Crystal & Symmetry & System & Method & Remark & Result & measured \\
\hline
zinc-blende GaN & F-43m & (110) surface, 8.1 Å film & WC & - & ionisation energy 5.7 eV & GaN (P63mc): ionisation energy 7.5 eV (p-type; sum of electron affinity and band gap) \\
MnCoP & Pnma, No. 62 & - & PBEsol & - & magnetic moment per atom 1.0 μ_B/atom & net moment 1.01 μB/atom (from the magnetisation) \\
Ba2MnO3 & C2/c & - & BLYP & not the ground state & calculated largest energy gap near the Fermi level 0.704 eV; calculated energy of the lowest unoccupied state relative to the highest occupied state 0.704 eV & - \\
WGeSi(110) surface & I4mm, No. 107 & 11.5 Å thick layer & MACE-MPA-0 (machine-learned potential) & - & surface energy 1.5 J/m^2 & - \\
Sr$_2$NCl & R-3m, No. 166 & O replacing N (ON), 1 of 7 replaced & PBE & - & substitutional energy -2.9 eV & - \\
Ag2CdTiO4 & P-3m1 & Ta substituting for Ti, 1 in 4 & MACE-MPA-0 (machine-learned potential) & - & substitutional energy 1.7 eV & - \\
MgGaAlO$_4$ & Imma, No. 74 & - & PBEsol & - & calculated largest energy gap near the Fermi level 3.735 eV; calculated energy of the lowest unoccupied state relative to the highest occupied state 3.735 eV & - \\
Ba$_4$ZrSn$_3$P$_4$Cl$_4$ & - & 2D form & SevenNet-l3i5 (machine-learned potential) & - & formation energy per atom -1.2 eV per atom & - \\
Ag$_2$Ti$_2$SiGe & Pmn2$_1$, No. 31 & - & PBEsol & - & cell volume per atom 16 Å³ per atom & - \\
Sn$_3$PbS$_4$ & Pm-3m, No. 221 & - & LDA & - & isotropic shear modulus μ (Hill approximation) 34.38 GPa; E$_{Hill}$ 88.21 GPa; elastic stiffness c11 167.0 GPa; elastic stiffness c12 18.14 GPa; elastic stiffness c44 19.29 GPa; VRH Poisson's ratio 0.283 & - \\
Sn$_2$Ge$_3$SiN$_8$ & Pm, No. 6 & - & PBE & - & cell parameter a 8.214 Å; unit cell dimension b 3.189 Å; length of lattice vector c 8.269 Å & - \\
orthorhombic tridymite (SiO$_2$) & C222$_1$, No. 20 & (110)-oriented surface, 13.2 Å thick layer & r²SCAN+rVV10 & - & ionisation energy 6.8 eV & SiO2 (amorphous): ionisation energy 9.4 eV \\
CdSnS$_2$ & R3m, No. 160 & 2D form, 2-layer stack & rev-vdW-DF2 & doubtful & ionisation energy 6.4 eV & - \\
InAlSe$_3$ & R3c, No. 161 & - & PW91 & doubtful: the gap is so narrow that the bands may be inverted & average electron effective mass 0.05 mₑ & - \\
α-CuGaO$_2$(11-20) surface & - & 7.4 Å thick layer & B3LYP+D3(BJ) & - & calculated E$_g$ 2.4 eV & bulk CuGaO2 (R-3m): band gap 2.55 eV (powder, optical absorption) \\
L10 FePd & P4/mmm & (110) surface, 3.8 Å film & BLYP & doubtful: it includes the strain energy of another functional's geometry & surface energy 1.3 J/m^2 & - \\
InGa5P3As3 & Pm & - & PBE+SOC & doubtful: it includes the strain energy of another functional's geometry & formation energy per atom -0.3 eV per atom & - \\
Cs$_2$ClI(11-20) surface & R-3m, No. 166 & 10.0 Å thick layer & PW91 & - & ionisation energy 5.1 eV & - \\
CoNi$_2$Si$_6$ & Immm, No. 71 & - & PBEsol & - & cell parameter a 3.779 Å; unit cell dimension b 5.350 Å; length of lattice vector c 11.31 Å & - \\
Sn$_2$STe & R-3m, No. 166 & Cu replacing Sn (CuSn), 1 of 14 replaced & PBE & doubtful: it includes the strain energy of another functional's geometry & substitutional energy 1.0 eV & - \\
CsCl-type MnRh(110) surface & - & 16.9 Å thick layer & PW91 & - & average DOS within approximately ±0.2 eV of the Fermi level 0.887 states/eV per atom; electron spin polarization in an energy window around E$_F$ 60.26 %; largest atomic spin magnetic moment 3.950 μB & - \\
B20 PtAl & P213 & - & WC & doubtful & average DOS within approximately ±0.4 eV of the Fermi level 0.178 states/eV per atom & - \\
AlGa$_4$AsSb$_4$ & Cm, No. 8 & - & PET-OMAD-S (machine-learned potential) & - & cell volume per atom 27 Å³ per atom & - \\
ferruccite (NaBF$_4$) & - & (001)-oriented surface, 13.8 Å thick layer & r²SCAN & - & CBM depth below vacuum 0.9 eV & - \\
Na2PbO2 & P212121 & (010) surface, 10.1 Å film & r²SCAN & - & CBM depth below vacuum 1.6 eV & - \\
epsilon-FeSi(001) surface & - & 6.6 Å thick layer & PET-MAD-S 1.6 (machine-learned potential) & - & surface energy 2.7 J/m^2 & - \\
tetragonal rutile SnO$_2$(101) surface & - & 10.8 Å thick layer & HSE06@PBE & - & calculated smallest direct gap 1.993 eV & bulk SnO2 (tetragonal, P42/mnm): band gap 3.6 eV \\
RuRh$_2$ & P-3m1, No. 164 & - & PBEsol & - & cell volume per atom 13 Å³ per atom & - \\
CdI2-type H$_2$ZnO$_2$ & - & 2D form, layer number N = 1 & PBE+D3(BJ) & - & CBM depth below vacuum 1.6 eV & - \\
La$_3$Y & P6$_3$/mmc, No. 194 & Lu replacing Y (LuY), 1 of 6 replaced & revTPSS & - & average DOS within approximately ±0.4 eV of the Fermi level 1.711 states/eV per atom & - \\
HfZrSi$_2$O$_8$ & I-4, No. 82 & Ga replacing Si (GaSi) (site 1 of 2), 1 of 4 replaced & vdW-DF & doubtful: it includes the strain energy of another functional's geometry & substitutional energy 4.3 eV & - \\
GaAlAs$_2$ & P3m1, No. 156 & neutral As monovacancy (VAs) (site 5 of 6), 36-atom supercell & r²SCAN & doubtful: the moment doesn't fit the electron count, so bands are partly filled on this k-mesh & net spin magnetization integrated over the cell 0.875 μB; largest atomic spin magnetic moment 0.110 μB & - \\